Calculated properties

As measured, MoP (P-6m2) at ambient pressure has a volume of 14.35 Å³/atom (diffraction). LDA gives WC-type MoP (at 5 GPa) a volume of 13.6 Å³/atom.

PET-MAD-S 1.6 (machine-learned potential) predicts that N6SiZr5 (space group C2/m) has a volume of 11.5 Å³/atom.

Experiment gives AlO3Sc (Pnma) a volume of 9.30 Å³/atom (293 K, diffraction). SevenNet-0 (machine-learned potential) gives AlO3Sc (space group R-3) (R3 order with 64% unlike pairs) a volume of 10.3 Å³/atom.

As measured, unstrained O6Sr2WZn (P21/c) has a volume of 12.52 Å³/atom (diffraction). LDA predicts that O6Sr2WZn (space group P2_1/c) (+1% biaxial strain in the (001) plane) has a volume of 12.2 Å³/atom.